Calculated properties

According to SevenNet-l3i5 (machine-learned potential), ordered BaZr₀.₅Ti₀.₅O₃ (#123) has a formation enthalpy of -3.14 eV atom⁻¹.

According to PBEsol, AlTi₂C MAX phase (#194) (remark: doubtful: it includes the strain energy of another functional's geometry) has a formation enthalpy of -0.75 eV atom⁻¹.

According to PBE, Mo₂ZrO₈ (#15) (-1% strain applied along the [100] axis) has a distance from Zr to its farthest first-shell neighbor of 2.337 angstrom and an average transverse strain of 0.538 %.

According to r2SCAN, Zr₂N (#136) has a mass density of 6.734 g/cc, an average nearest-neighbor distance of 2.270 angstrom, a unit-cell parameter a of 5.416 angstrom, a unit-cell parameter c of 3.304 angstrom and a mean distance between the zirconium site and the 3 closest atoms of 2.271 angstrom.

According to PET-OMat-S (machine-learned potential), CoMgO₂ (#166) has a compression modulus of 145 GPa.

According to PET-MAD-S 1.6+D3(BJ) (machine-learned potential), 2H-WSe₂ (remark: without LO-TO splitting) has a highest Γ-point phonon frequency of 313 cm^-1. As measured, it has a highest zone-centre phonon of 310 cm⁻¹ (resonant Raman scattering).

At the rigid-ion Morse (force field) level, perovskite TiCaO₃ (#62) (uniaxial ε_[001] = +1%, ε⊥ = 0) shows an energy difference ΔE with respect to the unstrained lattice of 1.084 meV/atom and a uniaxial stress (tension positive) of 3.088 GPa.

At the SCAN level, ordered Cd₀.₂Zn₀.₈S (#160) shows a theoretical minimum direct band gap of 2.126 eV. In experiments on Cd0.2Zn0.8S (alloy, F-43m), the band gap is 3.25 eV (film, 190 nm, optical absorption).

At the LDA level, Ge₂As₂Te₅ (#164) (pressurized to 6 GPa) shows a theoretical Eg of 0.00 eV.

According to PBEsol, rock-salt ZrN (Fm-3m) (+2% uniaxial strain along [111]) has a cell volume per atom of 11.9 Å3/atom. As measured, unstrained ZrN (Fm-3m) has a volume of 11.99 Å³/atom (diffraction).

According to LDA, an isolated sheet of BiSbTe₃ (under an in-plane biaxial strain of +1.6%) has an energy difference ΔE with respect to the unstrained lattice of 3.624 meV/atom and an average in-plane stress (tensile positive) of 1.181 N/m.

According to SevenNet-0 (machine-learned potential), Cs2Sc2SO3 (R-3m) has a Voigt–Reuss–Hill shear modulus of 9.51 GPa, a VRH Young's modulus of 26.73 GPa, an elastic modulus C11 of 72.80 GPa, an elastic modulus C12 of 39.38 GPa, an elastic modulus C13 of 31.96 GPa and an elastic modulus C33 of 69.69 GPa.

At the PW91 level, TaHfN₂ (#123) shows a density of states within about 0.2 eV of the Fermi energy of 0.388 states/eV per atom and a mean Fermi velocity ⟨vF⟩ of 9.329 10⁵ m/s.

According to PBE+D3(BJ), TaZr₂TiSe₈ (#12) ((100) biaxial strain, ε∥ = +1.5%, ε⊥ = 0) (remark: doubtful: the average over energy may be far from the value at the Fermi level itself, and can even change the other way) has a density of states within about 0.4 eV of the Fermi energy of 0.357 states/eV per atom.

At the PBEsol level, Fe₂YSi₂ (#139) shows a mass density of 5.888 g/cc, an average nearest-neighbor distance of 2.404 angstrom, a unit-cell parameter a of 3.918 angstrom, a unit-cell parameter c of 9.435 angstrom and a mean distance between the iron site and the 4 closest atoms of 2.243 angstrom. Experiment gives Fe2YSi2 (I4/mmm) a = 3.923, c = 9.951 Å (powder X-ray diffraction).

At the HSEsol level, MnSrOTe (#63) shows a maximum spin magnetic moment on a single atom of 3.603 Bohr magnetons.

According to MACE-MPA-0 (machine-learned potential), BiIn (#166) has a Voigt–Reuss–Hill shear modulus of 5.26 GPa, a VRH Young's modulus of 15.09 GPa, a relative energy E_rel (reference: P4/nmm structure) of 54.31 meV/atom, a Poisson's ratio from the Hill-averaged bulk and shear moduli of 0.434, a polycrystalline longitudinal sound velocity of 2.257 km/s and a polycrystalline shear wave velocity of 0.772 km/s.

According to HSE06@PBE, ordered Cd₀.₅Zn₀.₅Te (#31) ((001) biaxial strain, ε∥ = +2%, ε⊥ = 0) has a theoretical minimum direct band gap of 1.483 eV.

At the PBEsol level, NaAgH2O2 (Pma2) (remark: without LO-TO splitting) shows a highest Γ-point phonon frequency of 3511 cm^-1.

According to PBE+D3(BJ), W3MoS8 (P-6m2) (+2.4% uniaxial strain along [0001]) has a lowest optical phonon frequency at Γ (imaginary shown as negative) of 17.25 cm^-1 and a relative permittivity εr (electronic contribution, averaged over directions) of 11.45.

According to PBEsol, ZrO2 (Ccce) (on the lattice of TiO2) has a conduction-band effective mass of 1.08 m₀.

According to PET-MAD-S 1.6 (machine-learned potential), Si₂N₂O (#36) ((001)-plane biaxial strain: -1.5%) has a cell volume per atom of 11.6 Å3/atom. When unstrained Si2N2O (Cmc21) is measured, the volume is 11.76 Å³/atom (diffraction).

According to AM05, ordered Si₁.₅Ge₁.₅N₄ (#6) has a theoretical minimum direct band gap of 3.282 eV.

According to PET-OMat-S (machine-learned potential), Fe₃Co₇ (#156) has a cell volume per atom of 10.8 Å3/atom.